compound & space group & system & measured & theory & remark & net magnetization [μ_B/atom] \\
\hline
CoPt & Pm$\bar{3}$m, #221 & - & CoPt (L1_0, P4/mmm): saturation moment per atom = 0.95 μB (sample only partially ordered, neutron diffraction) & revTPSS & - & 1.18 \\
CrGeO$_{3}$ & R$\bar{3}$, #148 & - & - & LDA & - & 0.00 \\
Mn1 O6 Sr2 W1 & Fm$\bar{3}$m, cubic & on the lattice of Sr2CuWO6 & - & PBEsol & - & 0.36 \\
VSnS$_{4}$ & P2/m, #10 & - & - & PBE+D3(BJ) & not the ground state & 0.00 \\
Fe$_{3}$Ag$_{3}$Se$_{4}$ & Cm, #8 & - & - & PBE & - & 1.00 \\
triiron silicide (Fe$_{3}$Si) & Pm$\bar{3}$m, #221 & at the lattice parameters of Fe$_{3}$Ge & unstrained Fe3Si (Fm-3m): net moment = 1.2 μB/atom (roughly) & r2SCAN & - & 1.95 \\
Ni21Ga2B6 & Fm-3m & - & - & PBE & - & 0.00 \\
Fe$_{5}$Ni$_{2}$Pt & Pm, #6 & under an applied pressure of 6 GPa & - & PBEsol & - & 1.76 \\
pyrophanite (manganese(II) titanate) & R$\bar{3}$, #148 & (0001) in-plane biaxial strain of -4.5% & - & HSE06 & - & 0.00 \\
PbFeMoO5 & P-1 & - & - & PBE+U & - & 0.50 \\
MnFe$_{2}$Co$_{4}$Ni$_{5}$ & Pmmm, #47 & ε_[001] = +1.2%, uniaxial & - & r2SCAN+rVV10 & - & 1.60 \\
L21 Ru$_{2}$FeSn & - & - & saturation moment per atom = 0.825 μB (Heusler, 77 K, in a field of 7 kOe) & WC & - & 1.02 \\